Within PW91+U, CsTiOSe (No. 25) (at the lattice parameters of RbTiOSe) is found to have a largest spin moment on one atom of 0.831 μB.

Within PET-OMat-S (machine-learned potential), TaSi4C5 (P3m1) is found to have an energy of formation of -0.11 eV per atom.

Within DFT-r2SCAN, bct Si (No. 139) is found to have a volume of 21.3 Å³ per atom. In experiments on Si (Fd-3m), the volume is 20.02 Å³/atom (diffraction).

Within EAM (force field), Co3Pd2Ni2 (No. 160) (biaxial ε∥ = +1.6%, (0001) plane) is found to have an energy relative to the unstrained cell of 5.474 meV/atom and a mean in-plane stress, positive in tension of 4.256 GPa.